Computed values

DFT-PBE run on Rb6ScAlO6 (Cm, #8) finished: volume = 21.6 Å³ per atom
CHGNet 0.3.0+D3(BJ) (machine-learned potential) run on perovskite potassium nickel trifluoride, -0.8% (001) biaxial strain finished: volume = 13.0 Å³ per atom
DFT-PBEsol run on In4GaP5 (Imm2), -3.6% uniaxial strain along [001] finished: volume = 24.0 Å³ per atom
PBE+U run on GdNi3Sn6 (Pmmn, #59) finished: volume = 21.0 Å³ per atom
DFT (LDA) run on Mg2AsF (R-3m, #166), at 10 GPa finished: volume = 14.1 Å³ per atom
DFT-PBEsol run on ordered Sn0.25Ge0.125Si0.625 (Cm, #8), uniaxial strain ∥ [100]: -1% finished: volume = 23.5 Å³ per atom
PET-MAD-S 1.6+D3(BJ) (machine-learned potential) run on rutile HfO2 (P42/mnm), -2% biaxial strain in the (001) plane finished: volume = 12.1 Å³ per atom [lab value: unstrained HfO2 (P21/c): volume 11.53 Å³/atom (diffraction)]
DFT-PBEsol run on Ti2NbTa2C5 (R3m, #160), uniaxial strain ∥ [0001]: -3% finished: volume = 10.4 Å³ per atom
DFT-PBE run on ordered Cd0.5Zn0.5Te (R-3m, #166) finished: volume = 26.4 Å³ per atom
DFT-PBE run on Li2NbBiO6 (R3, #146) finished: volume = 12.3 Å³ per atom
DFT-PBEsol run on CuSn4 (Ccce, #68) (remark: doubtful: the k-mesh, or the interpolation on it, may be too coarse) finished: volume = 23.3 Å³ per atom
PW91 run on ordered In0.5Ga0.5P (P3m1, #156) finished: volume = 23.7 Å³ per atom